DFT results

bismuth telluride [R-3m] | PET-OMAD-S+D3(BJ) (machine-learned potential) (remark: without LO-TO splitting) | top optical phonon 138 cm-1; vs experiment: highest zone-centre phonon = 133 cm⁻¹ (rhombohedral, 300 K, Raman)
AuScZn2 [Fm-3m], at the lattice parameters of AuAgZn2 | GGA-PBEsol (remark: without LO-TO splitting) | top optical phonon 266 cm-1